Calculated properties

## RhAg in Pm-3m
hybrid DFT (HSE06) results
calculated VBM–CBM gap: 0.0 eV

## monoclinic Rb2ZrCl2Br4 in C2/m, +2% uniaxial strain along [010]
TASK results
calculated VBM–CBM gap: 4.0 eV

## monoclinic KLi5F6 in C2/m
mBJ results
calculated VBM–CBM gap: 11.5 eV

## tetragonal CuAgCl2 in P-4m2
DFT (PBEsol) results
calculated VBM–CBM gap: 0.3 eV

## cubic ZrOsIrAl in F-43m
MGGAC results
calculated VBM–CBM gap: 0.8 eV

## K2ThAu2Te4 in C2/m
DFT (PBEsol) results
calculated VBM–CBM gap: 0.7 eV

## rhombohedral VAlO2 in R-3m
hybrid DFT (HSE06) results
remark: doubtful: a missing or small moment may come from starting with too little spin, or none
calculated VBM–CBM gap: 0.0 eV

## orthorhombic PtGaAl2 in Cmcm
DFT (r2SCAN) results
calculated VBM–CBM gap: 0.0 eV

## rhombohedral SrLaSbS in R3m
HISS+SOC results
calculated VBM–CBM gap: 0.6 eV

## orthorhombic Zr2NiSi2 in Immm
DFT (PBEsol) results
calculated VBM–CBM gap: 0.0 eV

## beta-tellurium trioxide, +1% uniaxial strain along [0001]
AM05 results
calculated VBM–CBM gap: 1.4 eV
observed: unstrained TeO3 (R-3c): band gap = 3.1 eV (reanalysis of a published diffuse reflectance spectrum)

## monoclinic BeHgS2 in Cm, +1.5% biaxial strain in the (001) plane
M06-2X results
calculated VBM–CBM gap: 4.6 eV